| crystal | space group | system | functional | result | observed |
|---|---|---|---|---|---|
| hexagonal Laves phase zirconium dialuminide | - | - | DFT (r2SCAN) | E_form -0.61 eV/atom | formation enthalpy -147 kJ/mol, or -0.5079 eV/atom (298.15 K, value recommended from a review of earlier thermodynamic measurements) |
| Mg2CdTe3 | Imm2 | temperature: 300 | Boltzmann equation in r²SCAN+rVV10 | isotropic average of the lattice thermal conductivity tensor at 300 K (Boltzmann transport, r2SCAN meta-GGA) 5.43 W m⁻¹ K⁻¹; lattice thermal conductivity along the least conductive direction at 300 K (dispersion-corrected r2SCAN) 4.92 W m⁻¹ K⁻¹; ratio of the largest to the smallest principal lattice thermal conductivity at 300 K in r2SCAN with van der Waals interactions 1.27; mean phonon Γ/ω (r2SCAN+vdW, 300 K) 1.2 %; off-diagonal fraction κOD/κL at 300 K (BTE, r2SCAN) 1.01 % | - |
| AlSb | F-43m | - | r²SCAN with independent particles and HSE06's gap, at long wavelengths | static birefringence Δn (IPA) 0.000; static refractive index in the independent-particle approximation 3.16 | refractive index 3.4 (approximate) |
| tellurobismuthite (bismuth(III) telluride) | - | - | r²SCAN+rVV10 | ρ 7.49 g/cm³; energy relative to the most stable decomposition products -60 meV atom⁻¹; cohesive energy of the solid 2.76 eV/atom | density 7.7 g/cm³ (rhombohedral, 293 K), cohesive energy 2.34 eV per atom (heats of formation) |
| beta-VO(SO4) | Pnma | - | r²SCAN+U, with HSE06's ε∞ | highest optical phonon frequency for q → 0 including the nonanalytic term 1261 cm-1; greatest of the three principal refractive indices 1.89 | - |
| anti-ThCr2Si2-type La2BiO2 | - | wavelength: 555, thickness: 200 | PBEsol, for the best-conducting or the mean polarisation | energy ħω_pl of the lowest plasma resonance (highest-conductivity or mean polarisation) 1.85 eV | - |
| ZnSnSbP | No. 9 | - | HSEsol | magnetic moment per atom 0.00 μ_B/atom | - |
| Mn5C2 | C2/c | - | DFT (r2SCAN) | average volume per atom 10.3 Å^3/atom | volume 9.66 Å³/atom (298 K, diffraction) |